Calculated properties

## tetragonal strontium manganese carbide (SrMn2C2) (space group I4/mmm)
PBEsol results
remark: doubtful: it relaxed to a cell whose proportions differ from the given one's by over 8%
average volume per atom: 13.1 Å³/atom

## hexagonal sodium yttrium oxide (NaYO2) (space group P63/mmc), +1% axial strain in the [11-20] direction
r2SCAN+SOC results
average volume per atom: 14.1 Å³/atom
lab value: unstrained NaYO2 (C2/c): volume 13.62 Å³/atom (diffraction)

## CaO2 (space group C2/c)
r²SCAN results
average volume per atom: 12.6 Å³/atom

## VRuCoPt (space group P-1)
optPBE-vdW results
average volume per atom: 13.2 Å³/atom

## cubic gold tantalum telluride (Au3TaTe4) (space group P-43m)
r²SCAN results
average volume per atom: 31.1 Å³/atom

## Ba3Sc4O9 (space group R-3), +1.5% biaxial strain in the (11-20) plane
PBEsol results
average volume per atom: 14.4 Å³/atom

## Ta2GaC MAX phase (space group P63/mmc)
HSE06 results
average volume per atom: 14.1 Å³/atom

## orthorhombic Cd5MgS4Te2 (space group Pmm2)
r²SCAN results
average volume per atom: 28.0 Å³/atom